When hashemite (BaCrO4) is calculated with r²SCAN+D3, the c33 is 110 GPa, the c44 is 2.8 GPa and the c66 is 20.4 GPa.

Experimentally, MoSe2 (P63/mmc) has a = 3.292, c = 12.936 Å (X-ray diffraction). We ran DFT (r2SCAN) on 2H-MoSe2 and found that its length of lattice vector a is 3.320 Å and its c-axis lattice parameter is 13.643 Å.

In the lab, SrCl2 (Fm-3m) shows a refractive index of 1.65 (at 589 nm). When fluorite-type SrCl2 (Fm-3m, cubic) is calculated with RPBE (remark: of the electrons alone, at long wavelengths), the refractive index (RI) is 1.66 and the birefringence magnitude is 0.000.

We ran hybrid DFT (HSE06) on I3 Zr1 (Pmmn, orthorhombic) and found that its computed VBM–CBM gap is 1.2 eV.

In experiments on SrZrO3 (Pnma), the formation enthalpy is -3.6634 eV/atom (298 K). We ran r²SCAN+D3 on orthorhombic perovskite SrZrO3 (Pnma, orthorhombic) and found that its E_f is -3.6 eV atom⁻¹.

When perovskite NaOsO3 is calculated with DFT-PBE (remark: in its own antiferromagnetic order), the magnetic moment per atom is 0.0 Bohr magnetons per atom.

Measurements on YbVO4 (I41/amd) find a = 7.04, c = 6.23 Å (diffraction). When zircon-type YbVO4 is calculated with rev-vdW-DF2, the length of lattice vector a is 7.089 Å and the c-axis lattice parameter is 6.267 Å.

When hexagonal NiS is calculated with OFR2, the magnetic moment per atom is 0.0 Bohr magnetons per atom.

Experimentally, LiPd2Ge (Fm-3m) has a Debye temperature of 244 K (from the heat capacity's T³ term, on a polycrystal). We ran DFT-PBEsol on full-Heusler LiPd2Ge and found that its P-wave velocity is 4.54 km/s, its transverse sound velocity is 1.91 km/s and its T_D is 251 K.

In the lab, CdIn2Te4 (I-4) shows a smallest direct gap of 1.25 eV. We ran DD-RSH-CAM with spin-orbit coupling on defect chalcopyrite CdIn2Te4 (I-4) (on the r2SCAN+rVV10 structure) and found that its computed lowest direct bandgap is 1.61 eV.

When N8 Si5 Sr2 (Pmn21, orthorhombic) is calculated with DFT (r2SCAN), the E_f is -1.4 eV atom⁻¹.

Measurements on Ba4 Cl2 Ge3 S9 (P63) find a band gap of 2.91 eV (hexagonal). When Ba4 Cl2 Ge3 S9 (P63, hexagonal) (using the r2SCAN-rVV10 relaxed structure) is calculated with HISS, the computed VBM–CBM gap is 4.3 eV.

In the lab, SrO (Fm-3m) shows a zone-centre LO phonon of 487 cm⁻¹ (approximate, from high-frequency cut-off, second-order Raman). We ran revPBE on rock-salt SrO and found that its maximum phonon frequency at Γ with the non-analytical term correction is 437 cm⁻¹ and its zone-center LO phonon frequency is 437 cm⁻¹.

Experiment gives CsH (Fm-3m) a formation enthalpy of -50 kJ/mol (cubic). We ran hybrid DFT (HSE06) on rock-salt CsH (Fm-3m, cubic) and found that its E_f is -0.2 eV atom⁻¹.

When NaF (Fm-3m) is measured, the band gap is 11.5 eV. When rock-salt NaF (Fm-3m) (on the r2SCAN structure) is calculated with CAM-B3LYP, the computed lowest direct bandgap is 11.83 eV.

When B6 Ba2 H4 O13 (P21, monoclinic) is calculated with PBE+D3, the length of lattice vector a is 6.845 Å, the unit cell dimension b is 8.738 Å, the c-axis lattice parameter is 8.482 Å and the β is 100.80 deg.

Experiment gives FeCO3 (R-3c) a formation enthalpy of -747.68 kJ/mol (siderite, 298 K). When siderite (FeCO3) (R-3c, rhombohedral) is calculated with vdW-DF2, the E_f is -1.4 eV atom⁻¹.

We ran revPBE on NaCeP2Se6 (P21/c) and found that its μ_spin(Ce) is 1.00 μ_B.

In the lab, LaB4 (P4/mbm) shows a volume of 11.21 Å³/atom (diffraction). When LaB4 (P4/mbm) is calculated with DFT (r2SCAN), the atomic volume is 11 Å³ per atom.

When Br1 Cd1 Hg1 S1 (Cmmm, orthorhombic) is calculated with PBE0, the atomic volume is 28 Å³ per atom.

We ran r²SCAN0 on Cu6 La4 Mn1 S10 (P-1, triclinic) (structure relaxed at the r²SCAN level) and found that its computed VBM–CBM gap is 3.4 eV.

As measured, CuInS2 (I-42d) has a band gap of 1.43 eV (chalcopyrite). We ran PBE0 on chalcopyrite CuInS2 (structure relaxed at the r²SCAN level) and found that its computed VBM–CBM gap is 1.8 eV.

We ran DFT (r2SCAN) on CdSiP2 (I-42d) (remark: the highest polar mode's) and found that its frequency of the q = 0 transverse optical mode is 478 cm⁻¹.

We ran r²SCAN+rVV10 on Ca1 N1 O2 Ta1 (Pmc21, orthorhombic) and found that its cohesion energy is 6.94 eV atom⁻¹.

When B2 C1 Lu1 Ni2 (I4/mmm, tetragonal) is calculated with LAK, the incompressibility is 195 GPa.

In the lab, Ag2PdO2 (Immm) shows a volume of 13.56 Å³/atom (diffraction). We ran MS2 on Ag2PdO2 (Immm) and found that its atomic volume is 13 Å³ per atom.

We ran DFT (r2SCAN) on H4 Mg10 O18 Si3 (Pnn2, orthorhombic) and found that its c33 is 291 GPa, its c44 is 92.6 GPa and its c66 is 92.3 GPa.

When GeS (Pnma) is measured, the electronic permittivity is 14.8 (along c). When orthorhombic GeS (Pnma) is calculated with PBE+D3 (remark: D3 may have made this false), the ε_inf is 12.3.

When Ge3 Sc5 (P63/mcm, hexagonal) is calculated with r²SCAN+D4, the atomic volume is 20 Å³ per atom.

In experiments on UN (Fm-3m), the formation enthalpy is -294.6 kJ/mol, or -1.527 eV/atom (298 K). When UN (Fm-3m) is calculated with DFT-PBEsol, the E_f is -1.3 eV atom⁻¹.

We ran rVV10 on Eu1 P2 Zn2 (P-3m1, trigonal) and found that its atomic volume is 20 Å³ per atom.

Experiment gives Sn (Fd-3m) a = 6.47 Å (α, gray, diamond cubic, 291 K). When diamond cubic Sn is calculated with rev-vdW-DF2, the length of lattice vector a is 6.606 Å.